Measurements on undoped MgCu2SiS4 (Pmn21) find a band gap of 3.2 eV (powder, UV/Vis/NIR diffuse reflectance). Calculations on a Ta-for-Cu substitution (Ta_Cu) in MgCu2SiS4 in Pmn21 (1 in 8) with HSE12s yield a calculated widest DOS gap near the Fermi level EF of 1.720 eV, a calculated HOMO-LUMO energy gap ΔEHL of 0.586 eV, a total magnetic moment per cell of 2 Bohr magnetons and a maximum spin magnetic moment on a single atom of 0.842 Bohr magnetons.